Computed values

BeCl₂ (P3̄m1) was studied in rSCAN, where its calculated energy gap equals 6.40 eV. Within DFT-LDA, Br_Te (next to 2 Ag and 4 Sc) in NaAgSc₂Te₄ (P4/mmm) (sublattice concentration 1/16) (remark: doubtful: it includes the strain energy of another functional's geometry) is found to have an energy of substitution of -0.54 eV. Within DFT (PBE), a neutral Ga-on-Al antisite in GaAlPSb (R3m) (28-atom cell, from the pure elements) is found to have an E_form of 0.32 eV. Within WC, TiSiC2 (R3m) is found to have a hole effective mass (harmonic mean over directions) of 1.390 m_e. Within HSE06@PBE, alpha-GeTe (R3m) is found to have a calculated widest band gap in the vicinity of the Fermi level of 0.686 eV and a calculated electronic gap between occupied and empty levels of 0.686 eV. As measured, GeTe (R3m) has an optical gap of 0.8 eV (crystalline, approximate absorption edge, probably Burstein-shifted above the true gap). Within DFT-LDA, 2H-CuAlO₂ is found to have a calculated min. direct gap of 2.565 eV. A neutral O vacancy in WO3 (Pm-3m) (32-atom cell) was studied in DFT (PBE) (remark: doubtful: the moment doesn't fit the electron count, so bands are partly filled on this k-mesh), where its calculated widest band gap in the vicinity of the Fermi level equals 0.645 eV and its calculated electronic gap between occupied and empty levels equals 0.000 eV. In experiments on undoped WO3 (P21/c), the band gap is 2.75 eV. Within DFT-LDA, V_S⁰ in a sheet of ZrS₂ (cell size N_atoms = 36) is found to have a thickness between the outermost atoms of 3.110 Å, a mean outward NN displacement Δr around the defect of 0.385 Å and a max. displacement of host atoms of 0.386 Å. WNbO4 (Cmmm) was studied in DFT (PBE), where its N(E) within ~0.2 eV of EF equals 0.500 states/eV per atom. Ge₂Sc₂Te₅ (Cm) was studied in DFT (PBE), where its avg. distance from Ge to its 6 NNs equals 3.008 Å. Within GFN1-xTB (tight binding), In₃AlGa₂N₆ (P31m) is found to have a Hill shear modulus of 36.51 GPa, an aggregate Young's modulus Y (VRH) of 95.88 GPa, a Γ-point frequency of the computational cell's topmost phonon branch of 493.9 cm^-1, a polycrystalline Poisson's ratio ν (Hill average) of 0.313, a hardness (Vickers, empirical estimate) of 5.513 GPa and a longitudinal sound velocity vl (polycrystalline) of 4.930 km s⁻¹. La_Sr in Sr₂ZrTiO₆ (I4/m) (sublattice concentration 1/8) was studied in r2SCAN meta-GGA, where its a-axis length equals 5.651 Å, its c lattice constant equals 8.128 Å, its mean dopant-site bond length (CN = 12) equals 2.797 Å and its per-atom volume change ΔV/V0 equals 0.217 %. Within HSE06@PBE, MgO(001) (4.2 Å thick film) is found to have a calculated min. direct gap of 4.932 eV. In experiments on bulk MgO (rock salt, Fm-3m), the band gap is 7.83 eV. MgTiO₃(001) (C2/m) (5.9 Å thick film) was studied in DFT (PBE), where its E_surf equals 0.79 J m⁻². Within DFT (PBEsol), CuZn(101̄0) (R3̄m) (6.0 Å thick film) is found to have a calculated energy gap of 0.00 eV. When bulk CuZn (Pm-3m) is measured, the band gap is 0 eV (metallic, no gap). Ge₅Si₂C (P3m1) was studied in DFT (PBEsol), where its N(E) within ~0.4 eV of EF equals 0.110 states/eV per atom.